Calculated properties

According to rVV10, ordered GeSe0.5S0.5 (Cm) (remark: doubtful: it relaxed to a cell whose proportions differ from the given one's by over 8%) has a bulk modulus B0 of 31 GPa.

According to hybrid DFT (HSE06), YAg (Cmcm) has a bulk modulus B0 of 61 GPa. As measured, YAg (Pm-3m) has a bulk modulus of 70.1 GPa (single crystal, from measured single-crystal elastic constants).

According to PET-OMat-S (machine-learned potential), MgCu2SiSe4 (I-42m) has a bulk modulus B0 of 61 GPa.

According to DFT (PBEsol), TaNbRuCu (P2/m) has a bulk modulus B0 of 227 GPa.

At the DFT (PBEsol) level, TiSiO4 (I-4) shows a bulk modulus B0 of 102 GPa.

According to DFT (PBEsol), In2GaAlSb4 (Cm) has a bulk modulus B0 of 46 GPa.

According to DFT (PBEsol), HfZr3CN3 (P3m1) has a bulk modulus B0 of 255 GPa.

According to DFT (PBEsol), Al3N2P (P31m) has a bulk modulus B0 of 142 GPa.

At the SevenNet-l3i5 (machine-learned potential) level, Mg4STe2Se (Pm) shows a bulk modulus B0 of 39 GPa.

According to PET-OMAD-S (machine-learned potential), TiTaNb2 (Fm-3m) has a bulk modulus B0 of 139 GPa.

At the DFT (LDA) level, CuAu-ordered copper indium sulfide shows a bulk modulus B0 of 85 GPa. Experimentally, CuInS2 (I-42d) has a bulk modulus of 75 GPa.

According to GFN1-xTB (tight binding), Ti6N (P-31m) has a bulk modulus B0 of 172 GPa.

According to PET-OMAD-S (machine-learned potential), Ba2AgP (R-3m) has a bulk modulus B0 of 23 GPa.

At the PET-OMat-S (machine-learned potential) level, Be2Zn (Fd-3m) shows a bulk modulus B0 of 107 GPa.

At the DFT (PBEsol) level, K4H4TeSSe2 (Cm) shows a bulk modulus B0 of 13 GPa.

At the DFT (r2SCAN) level, Rb2PdF3Br (Amm2) shows a bulk modulus B0 of 21 GPa.